Simulation summary

rhombohedral antimony arsenide (SbAs) (R3m) by HSE06 hybrid DFT -> mean atomic volume 25.9 Å^3/atom [experiment: SbAs (R-3m): volume = 25.35 Å³/atom (diffraction)]
monoclinic cesium carbonate (Cs2CO3) (P21/c) by r2SCANh -> mean atomic volume 21.1 Å^3/atom [experiment: volume = 21.21 Å³/atom (diffraction)]
natalyite (NaVSi2O6) by PBE+D3 -> mean atomic volume 10.7 Å^3/atom [experiment: volume = 10.70 Å³/atom (diffraction)]
cadmoselite (cadmium selenide) by PBE+D3 -> mean atomic volume 28.6 Å^3/atom [experiment: volume = 28.05 Å³/atom (diffraction)]
L21 Ni2VSn by BEEF-vdW -> mean atomic volume 14.1 Å^3/atom [experiment: volume = 13.74 Å³/atom (diffraction)]
monoclinic KAsSe2 (Cc) by AM05 -> mean atomic volume 33.5 Å^3/atom [experiment: KAsSe2 (P1): volume = 30.79 Å³/atom (diffraction)]
Ca4GdO(BO3)3 (Cm) by r2SCANh -> mean atomic volume 12.5 Å^3/atom [experiment: volume = 12.49 Å³/atom (diffraction)]
orthorhombic K2PdSe10 (Pbam) by revTPSS -> mean atomic volume 30.1 Å^3/atom
orthorhombic europium(III) fluoride by revPBE (remark: it relaxed far from the starting structure) -> mean atomic volume 14.7 Å^3/atom [experiment: volume = 12.74 Å³/atom (diffraction)]
orthorhombic Ba3ThSe7 (Imm2) by DFT-LDA -> mean atomic volume 29.6 Å^3/atom
monoclinic LaVI5O16 (P21/c) by PBE+U -> mean atomic volume 16.2 Å^3/atom [experiment: volume = 15.52 Å³/atom (293 K, diffraction)]
orthorhombic BaGd2ZnO5 (Pnma) by PBE+D3 -> mean atomic volume 14.2 Å^3/atom [experiment: volume = 14.36 Å³/atom (diffraction)]
monoclinic K2EuSiSe5 (P21/c) by rVV10 -> mean atomic volume 28.7 Å^3/atom [experiment: volume = 28.44 Å³/atom (171 K, diffraction)]
ThOS (P4/nmm) by r2SCAN+rVV10 -> mean atomic volume 17.7 Å^3/atom [experiment: volume = 17.66 Å³/atom (diffraction)]
zincochromite (zinc chromite) by MS2 -> mean atomic volume 10.3 Å^3/atom [experiment: volume = 10.32 Å³/atom (298 K, diffraction)]
α-ThC2 (C2/c) by LAK -> mean atomic volume 16.2 Å^3/atom [experiment: volume = 14.69 Å³/atom (diffraction)]
tetragonal thorium oxyselenide (ThOSe) (P4/nmm) by revTPSS -> mean atomic volume 19.0 Å^3/atom [experiment: volume = 18.88 Å³/atom (100 K, diffraction)]
lawsonite (CaAl2Si2O7(OH)2·H2O) (Cmcm) by HSE06 hybrid DFT -> mean atomic volume 8.9 Å^3/atom [experiment: volume = 8.90 Å³/atom (diffraction)]
rhombohedral LuCo3 (R-3m) by DFT (PBE) -> mean atomic volume 14.1 Å^3/atom
Ni3Ti-type HfPd3 by vdW-DF3-opt2 -> mean atomic volume 15.7 Å^3/atom [experiment: volume = 15.57 Å³/atom (diffraction)]
TlCuSe2 (I-42d) by optB86b-vdW -> mean atomic volume 26.0 Å^3/atom [experiment: volume = 24.81 Å³/atom (diffraction)]
chalcopyrite silver gallium telluride by rVV10 -> mean atomic volume 32.1 Å^3/atom [experiment: volume = 29.51 Å³/atom (diffraction)]
lillianite Pb3Bi2S6 by vdW-DF2 -> mean atomic volume 29.0 Å^3/atom [experiment: volume = 25.89 Å³/atom (diffraction)]
Na3As-type sodium antimonide by DFT (PBE) -> mean atomic volume 29.8 Å^3/atom [experiment: volume = 29.48 Å³/atom (diffraction)]
orthorhombic sodium metasilicate (Na2SiO3) (Cmc21) by HSE06+D3 -> mean atomic volume 12.3 Å^3/atom [experiment: volume = 12.58 Å³/atom (diffraction)]
ScAu (Pm-3m) by AM05 -> mean atomic volume 18.9 Å^3/atom [experiment: volume = 19.14 Å³/atom (diffraction)]
trigonal magnesium antimonide (Mg3Sb2) (P-3m1) by r2SCAN-L -> mean atomic volume 25.8 Å^3/atom [experiment: volume = 26.18 Å³/atom (diffraction)]
tetragonal Th3Si2 (P4/mbm) by B3LYP -> mean atomic volume 26.8 Å^3/atom [experiment: volume = 25.50 Å³/atom (diffraction)]
B1 thorium monocarbide by r2SCAN+rVV10 -> mean atomic volume 19.1 Å^3/atom
chalcopyrite ZnSiP2 (I-42d) by r2SCAN meta-GGA -> mean atomic volume 18.9 Å^3/atom
hexagonal Sc5Pb3 (P63/mcm) by r2SCAN0 -> mean atomic volume 24.0 Å^3/atom [experiment: volume = 23.90 Å³/atom (diffraction)]
tetragonal Li2PbGeS4 (I-42m) by r2SCANh -> mean atomic volume 20.8 Å^3/atom